compound	symmetry	functional	volume per atom [Å^3/atom]	measured
rhombohedral Rh2GdH3	R-3m, #166	r2SCAN	10.8	-
cubic Al2CuFe	Fm-3m, #225	r2SCAN	12.6	-
hexagonal Nb2TaC3	P63/mmc, #194	r2SCAN	11.4	-
tetragonal Ir2ULaSi6	P4mm, #99	PBE	17.7	-
orthorhombic dimanganese boride	Pnma, #62	r2SCAN	9.5	Mn2B (I4/mcm): volume = 9.29 Å³/atom (diffraction)
orthorhombic SnTiSe3	Pnma, #62	r2SCAN+rVV10	24.6	-
orthorhombic BeSbF5	Pnma, #62	r2SCAN+rVV10	14.1	-
NbRu3C	Pm-3m	r2SCAN+rVV10	13.0	-
Sr3SbI3	Pm-3m	r2SCAN+rVV10	41.8	-
C4H10TeS2Br4	P1	r2SCAN+D4	16.1	volume = 15.81 Å³/atom (120 K, diffraction)
Ti4VSi3	I4/mcm	r2SCAN	14.7	-
Na4CuF5	R-3m	PBEsol	13.1	-
ZnPtO3	R-3	HSE06	10.8	-
rhombohedral AlFe4Co3O12	R3c, #161	r2SCAN+U	9.3	-
ullmannite-type PdSbTe	-	r2SCAN	24.1	volume = 23.27 Å³/atom (diffraction)
rhombohedral NaBrF2	R-3m, #166	PBE	19.4	-
Mn2CoSn2	Ibam	r2SCAN	18.6	-
hexagonal GaCuHf	P-6m2, #187	PBE	16.4	-
monoclinic PdHg2Rb2Cl8	C2/m, #12	PBE	31.6	volume = 27.85 Å³/atom (diffraction)
CsSnI3	Pnma	r2SCAN	47.3	volume = 43.59 Å³/atom (300 K, diffraction)
Cs3NiO2(O2)2	P-1	r2SCAN+U	23.9	-
tetragonal beryllium metaphosphate	P43212, #96	PBE0	12.0	BeP2O6 (P21/c): volume = 11.51 Å³/atom (diffraction)
MnSbSe2I	C2/m	PBE	27.8	volume = 27.15 Å³/atom (153 K, diffraction)
monoclinic ReVBr2Cl4	Cm, #8	r2SCAN+U	27.5	-